Experimentally, bulk AlH3 (R-3c) has an optical gap of 3.72 eV (powder, UV-vis diffuse reflectance absorption edge). When the (010) surface of orthorhombic AlH3 [Pnnm] (3.7 Å film) is calculated with PBEsol, the calculated VBM–CBM gap is 3.07 eV.
We ran r²SCAN on a neutral Th_Rh center in L12 ThRh3 (32-atom cell) and found that its density of states N(E) averaged over approximately E_F ± 0.4 eV is 0.777 states/eV per atom.
We ran PBEsol on a neutral V_N center (next to 2 Al and 2 B) in monoclinic GaAl2B3N6 [Cm] (36-atom cell) and found that its mean outward relaxation of the nearest neighbours around the defect is 0.018 Å and its largest displacement magnitude among host-lattice atoms is 0.288 Å.
When a sheet of SrHfSe6 is calculated with rVV10 (remark: doubtful), the electron work function is 5.61 eV.
We ran LDA on trigonal In2GaP3 [P3m1] and found that its a-axis length is 4.023 Å and its c lattice constant is 9.874 Å.
When a 2D slab of alpha-GaGeTe (1 layer) is calculated with SevenNet-l3i5+D3(BJ) (machine-learned potential), the cleavage energy E_cl is 0.33 J/m².
We ran PBEsol on substitutional vanadium on the Nb site in trigonal TiNbAlC [P-3m1] (25% V) and found that its density of states N(E) averaged over approximately E_F ± 0.4 eV is 0.379 states/eV per atom.
When a Sb_As center (next to 2 Hf and 4 Mo) in orthorhombic HfMoAs2 [Imm2] (1 in 18) is calculated with MACE-MPA-0 (machine-learned potential), the substitution energy E_sub is 0.85 eV.
When Fe4Mn2CoPt [P4/mmm] is calculated with r²SCAN, the ΔE_f is -0.07 eV/atom.
When orthorhombic TaVB4 [Immm] is calculated with PET-OMAD-S (machine-learned potential), the V/N is 8.4 Å³/atom.
We ran PBE on zinc-blende SiGe [F-43m] and found that its polycrystalline shear modulus in the Voigt-Reuss-Hill approximation is 55.98 GPa, its Hill Young's modulus E_H is 134.1 GPa, its Poisson's ratio from the Hill-averaged bulk and shear moduli is 0.197, its aggregate compressional wave velocity V_P is 6.243 km s⁻¹, its polycrystalline shear wave velocity is 3.833 km s⁻¹ and its Θ_D (elastic) is 449.9 K.
We ran PBEsol on monoclinic KNa5Sb2O8 [P2] and found that its conduction-band effective mass is 0.38 m_e.
When a Zr_Y center in orthorhombic YRu3B2 [Cmmm] (under -1.6% of biaxial strain in the (10-10) plane, 1 in 6) is calculated with LDA, the substitution energy E_sub is 0.02 eV.
We ran PBE on GaSc2N3 [P-3m1] and found that its V/N is 10.9 Å³/atom.
We ran PBEsol on the (110) surface of zinc-blende InSb [F-43m] (9.2 Å film) and found that its mean nearest-neighbour distance is 2.811 Å, its slab thickness between the outermost nuclei is 7.554 Å and its min. internuclear distance is 2.799 Å.
When Ge substituting for As in CdZnAs4 [F222] (1 in 16) is calculated with PBE, the calculated occupied-unoccupied gap is 0.000 eV.
When a neutral H_i center in tetragonal BaZrO3 [I4/mcm] (30-atom cell, from the pure elements) is calculated with LDA (remark: doubtful: it includes the strain energy of another functional's geometry), the formation energy E_f is 1.48 eV.
We ran PBE+D3(BJ) on a 2D slab of monoclinic MoReS4 [Cm] (1 layer) and found that its cleavage energy E_cl is 0.58 J/m².
When a sheet of InGaSeTe [R3m] (2 layers) is calculated with LDA (remark: doubtful), the E_vac − E_CBM is 4.99 eV.
We ran PBEsol on a neutral Al_i center in zinc-blende AlP [F-43m] (32-atom cell) and found that its largest displacement magnitude among host-lattice atoms is 0.104 Å.
When a sheet of r-BN [R3m] (1 layer) is calculated with rev-vdW-DF2, the cleavage energy E_cl is 0.34 J/m².
We ran PBEsol on the (11-20) surface of rhombohedral Zr2NC [R-3m] (4.9 Å film) and found that its density of states N(E) averaged over approximately E_F ± 0.2 eV is 0.411 states/eV per atom.
When the (001) surface of La3SiI5 [P-1] (9.1 Å film) is calculated with HSE06, the calculated min. direct gap is 1.046 eV.
We ran PBEsol on the (001) surface of PdNiSi2 [P21/m] (5.9 Å film) (remark: doubtful: it includes the strain energy of another functional's geometry) and found that its specific surface energy is 2.03 J/m².